Computed values

cristobalite-type boron phosphate
functional: optB88-vdW
formation energy: -2.43 eV/atom

Rh2Si in Pnma
functional: revTPSS
formation energy: -0.80 eV/atom

CsAg5Te3 in P42/mnm
functional: BEEF-vdW
volume: 29.8 Å³/atom
lab value: volume 27.51 Å³/atom (diffraction)

L12 Cu₃Pd in #221
functional: OFR2
volume: 12.2 Å³/atom
lab value: volume 12.56 Å³/atom (diffraction)

c-boron phosphide
functional: r2SCAN0
volume: 11.5 Å³/atom
lab value: volume 11.77 Å³/atom (diffraction)

rhombohedral Cr₂Sr₃O₈ in #166
functional: PBE0
volume: 13.9 Å³/atom
lab value: volume 13.89 Å³/atom (diffraction)

hexagonal AgYbGe in #189
functional: DFT (r2SCAN)
volume: 20.6 Å³/atom
lab value: volume 19.81 Å³/atom (diffraction)

lillianite (Bi₂Pb₃S₆)
functional: rVV10
formation energy: -0.52 eV/atom

monoclinic YCd₄O₁₀B₃ in #8
functional: DFT (PBE)
formation energy: -2.02 eV/atom

gupeiite (triiron silicide)
functional: r2SCAN+D4
volume: 11.0 Å³/atom
lab value: volume 11.34 Å³/atom (diffraction)

orthorhombic Mn₂CaO₄ in #57
functional: DFT (r2SCAN)
volume: 10.9 Å³/atom
lab value: volume 10.91 Å³/atom (300 K, diffraction)

orthorhombic BaY₂CuO₅ (Y211) in #62, geometry optimized with r2SCAN
functional: hybrid DFT (HSE06)
remark: on the structure from r²SCAN, of the electrons alone, at long wavelengths
refractive index: 2.04
birefringence: 0.0532